Computed values

When AlTi$_6$SiC$_4$ (space group P$\bar{6}$m2, No. 187) is calculated with PBEsol, the atomic volume is 12.1 Å3/atom.
When Pd$_3$PtSi$_4$ (space group P4mm, No. 99) is calculated with PET-OMat-S (machine-learned potential), the atomic volume is 14.6 Å3/atom.
When Ga3PAs2 (space group P3m1) is calculated with PBE, the atomic volume is 23.1 Å3/atom.
When Sn$_3$Gd$_{14}$As$_{12}$ (space group R3, No. 146) is calculated with PBE+U, the atomic volume is 25.4 Å3/atom.
We ran PBE on Sn$_2$AuCu$_2$Ag (space group I4mm, No. 107) (under 4.5 GPa pressure) and found that its atomic volume is 18.2 Å3/atom.
Experiment gives CdO (Fm-3m) a volume of 12.95 Å³/atom (diffraction). We ran CHGNet 0.3.0 (machine-learned potential) on CdO (space group Fm$\bar{3}$m, No. 225) and found that its atomic volume is 13.6 Å3/atom.
We ran WC on ilmenite SnMgO$_3$ (-1.5% (0001) biaxial strain) and found that its atomic volume is 11.4 Å3/atom.
We ran GFN1-xTB (tight binding) on V$_2$Ti$_3$CN$_4$ (space group R3m, No. 160) and found that its atomic volume is 8.6 Å3/atom.
Experiment gives unstrained ZnS (10-layer polytype, P63mc) a volume of 19.76 Å³/atom (diffraction). When 10H-ZnS (space group P63mc) (+1.5% biaxial strain in the (0001) plane) is calculated with PET-MAD-S 1.6+D3(BJ) (machine-learned potential), the atomic volume is 19.7 Å3/atom.
We ran PBEsol on NiCoNa$_2$O$_4$ (space group P$\bar{3}$m1, No. 164) (-0.8% (0001) biaxial strain) and found that its atomic volume is 9.4 Å3/atom.
We ran r2SCAN on In2GaTe2Se (space group Immm) and found that its atomic volume is 27.1 Å3/atom.
When TiCrCN (space group Cm, No. 8) (+3.6% (001) biaxial strain) is calculated with PBEsol, the atomic volume is 9.4 Å3/atom.
When K$_2$BrI (space group P4/mmm, No. 123) is calculated with PBEsol, the atomic volume is 39.5 Å3/atom.
We ran EAM (force field) on FePtNi2 (space group P2/m) (+0.75% biaxial strain in the (010) plane) and found that its atomic volume is 11.8 Å3/atom.
We ran MACE-MPA-0 (machine-learned potential) on Cd3HgS2Se2 (space group Pmm2) (+0.75% biaxial strain in the (100) plane) and found that its atomic volume is 28.7 Å3/atom.
We ran CHGNet 0.3.0 (machine-learned potential) on SnCdO$_3$ (space group R32, No. 155) (-0.8% (11$\bar{2}$0) biaxial strain) and found that its atomic volume is 13.4 Å3/atom.
We ran r2SCAN on Pb$_2$SSe (space group R$\bar{3}$m, No. 166) and found that its atomic volume is 27.8 Å3/atom.
We ran PBEsol on MoW$_2$Si$_6$ (space group I4/mmm, No. 139) and found that its atomic volume is 13.4 Å3/atom.
We ran PET-OMAD-S+D3(BJ) (machine-learned potential) on W4S3Se5 (space group P3m1) (P3m1 order with 15% unlike pairs) and found that its atomic volume is 17.9 Å3/atom.
When MoWN2 (space group P-6) is calculated with SevenNet-l3i5 (machine-learned potential), the atomic volume is 11.0 Å3/atom.
Measurements on Ru2P (Pnma) find a volume of 13.09 Å³/atom (diffraction). When Ru$_2$P (space group Fm$\bar{3}$m, No. 225) is calculated with PBEsol, the atomic volume is 14.0 Å3/atom.
Experiment gives unstrained SiO2 (P3121) a volume of 12.58 Å³/atom (diffraction). When SiO$_2$ (space group Pna2$_1$, No. 33) (+1.5% (001) biaxial strain) is calculated with vdW-DF2, the atomic volume is 14.5 Å3/atom.
We ran PBEsol on La2BiAlO6 (space group P4/mmm) and found that its atomic volume is 13.9 Å3/atom.
Experiment gives PdTiGe (P-62m) a volume of 15.52 Å³/atom (293 K, diffraction). We ran MACE-MPA-0 (machine-learned potential) on PdTiGe (space group P$\bar{6}$2m, No. 189) and found that its atomic volume is 15.8 Å3/atom.